First-principles data

compound & space group & system & theory & remark & result & experiment \\
\hline
cubic CsPbCl3 & Pm-3m & - & B3LYP & - & computed electronic band gap 3.47 eV & - \\
Cr$_2$MgO$_4$ & Fd-3m, No. 227 & - & BLYP & in its own antiferromagnetic order & net magnetic moment μ 0.00 μB/atom & - \\
Cs2In2(Te4O10)(TeO3)2 & P-1 & on the r2SCAN structure & r2SCANh & - & computed minimum vertical gap between the valence and conduction bands 4.32 eV & - \\
SbSeI & Pnma, No. 62 & - & PET-MAD, harmonic, on a structure that the potential relaxed and DFT didn't & without LO-TO splitting & maximum zone-center phonon frequency (no LO-TO splitting) 213 cm-1 & SbSeI (Pnma): highest zone-centre phonon 207 cm⁻¹ (film, Raman) \\
Gd5Si3 & P63/mcm & - & DFT (PBEsol) & - & cell length a 8.492 Å; c 6.266 Å & a = 8.513, c = 6.421 Å (diffraction) \\
α-Cs$_3$Sb$_2$Cl$_9$ & P321, No. 150 & - & r2SCAN meta-GGA & - & enthalpy of formation -1.65 eV per atom & - \\
ZnCo2O4 & Fd-3m & - & BLYP & - & cell length a 8.247 Å & a = 8.047 Å (spinel) \\
Au$_2$Zr & I4/mmm, No. 139 & - & HSE06, corrected for spin-orbit coupling & - & enthalpy of formation -0.65 eV per atom & - \\
cubic SrCl$_2$ & - & - & vdW-DF2 & - & computed electronic band gap 4.81 eV & band gap 7.5 eV \\
NaCl-type RbH & - & - & optB88-vdW & - & computed electronic band gap 2.92 eV & band gap 4.91 eV (powder, optical transmission) \\
dwornikite (NiSO$_4$·H$_2$O) & - & - & r2SCAN+D4 & - & enthalpy of formation -1.36 eV per atom & - \\
Nb$_2$NiO$_6$ & Pbcn, No. 60 & - & optB88-vdW & in its own antiferromagnetic order & net magnetic moment μ 0.00 μB/atom & - \\
InPS4 & I-4 & - & RPBE & - & cell length a 6.080 Å; c 9.287 Å & a = 5.623, c = 9.058 Å (diffraction) \\
helvite (Mn$_4$Be$_3$Si$_3$O$_{12}$S) & - & - & r2SCANh & - & single-crystal elastic constant C33 176 GPa; single-crystal elastic constant C44 56.0 GPa; single-crystal elastic constant C66 56.0 GPa & - \\
wurtzite MgTe & - & - & vdW-DF-cx & - & enthalpy of formation -0.84 eV per atom & formation enthalpy -209.3 kJ/mol (wurtzite, 298 K) \\
B2 AlFe & - & - & vdW-DF2 & - & Fe spin magnetic moment m$_s$ 0.68 μ_B & ordered moment 0 μB (for Fe) \\